DFT results

- orthorhombic SrTlAlTeSe3 [Aem2, No. 39]: PET-OMAD-S (machine-learned potential) lowest zone-centre optic mode frequency (negative when imaginary) 32.45 cm-1
- tetragonal BaAg2Si2 [I4/mmm, No. 139], (110)-plane biaxial strain: +1%: optB88-vdW mean density of states in a window of roughly ±0.2 eV centred on EF 0.372 states/eV per atom, E(ε) − E(0) 1.583 meV atom⁻¹, mean biaxial stress (tension positive) 1.166 GPa
- Al3Ga2P3Se3 [Pmm2]: PBEsol average electron effective mass 0.39 m_e
- Fr2KTl3Cl6 [Amm2]: PBEsol calculated Eg (direct) 2.946 eV
- hexagonal YCo3B2 [P6/mmm, No. 191], P = 5 GPa: PET-OMat-S (machine-learned potential) lowest zone-centre optic mode frequency (negative when imaginary) 166.0 cm-1
- rhombohedral InGeTe2 [R-3m, No. 166], +1% [1-100] uniaxial strain: optB88-vdW mean density of states in a window of roughly ±0.2 eV centred on EF 0.466 states/eV per atom, ⟨vF⟩ 6.802 10⁵ m/s, E(ε) − E(0) 0.367 meV atom⁻¹, uniaxial stress (+ tensile, − compressive) 0.401 GPa
- rhombohedral SrCdSn2O6 [R3, No. 146]: LDA directionally averaged hole effective mass (harmonic mean) 1.972 m_e, frequency of the highest optical mode at Γ in the computed cell 630.4 cm-1
- monoclinic CdHgZn2S4 [Cm, No. 8]: PBEsol cell volume per atom 22.0 A^3/atom
- orthorhombic CaSnO2 [Pmmn, No. 59]: WC average electron effective mass 0.43 m_e
- tetragonal B2PAs [I-42d, No. 122], -3% [110] uniaxial strain: PBEsol E(ε) − E(0) 12.77 meV atom⁻¹, uniaxial stress (+ tensile, − compressive) -11.16 GPa
- rhombohedral MgLa2SnO6 [R-3, No. 148]: PBEsol static k value 78.1; vs measured: MgLa2SnO6 (P21/c): static permittivity 19.7 (powder, Hakki-Coleman microwave resonator)
- wurtzite gallium phosphide [P63mc, No. 186], P = 2 GPa: GFN1-xTB (tight binding) cell volume per atom 21.9 A^3/atom; vs measured: GaP (F-43m) at ambient pressure: volume 20.24 Å³/atom (diffraction)
- rhombohedral LaAuO2 [R-3m, No. 166], (0001)-plane biaxial strain: +0.5%: r²SCAN lowest zone-centre optic mode frequency (negative when imaginary) 81.67 cm-1
- NaSr4B3N6 [Im-3m], on the lattice of NaBa4B3N6: HSE06 calculated VBM–CBM gap 2.59 eV
- tetragonal WPt2Cu [P4/mmm, No. 123]: PBEsol mean density of states in a window of roughly ±0.2 eV centred on EF 0.460 states/eV per atom, ⟨vF⟩ 5.510 10⁵ m/s, polycrystalline shear modulus in the Voigt-Reuss-Hill approximation 120.3 GPa, Hill Young's modulus EH 312.4 GPa, elastic constant C11 462.9 GPa, elastic constant C12 123.7 GPa
- orthorhombic Cs2Rb2TeHI [Imm2, No. 44]: rMGGAC average electron effective mass 0.60 m_e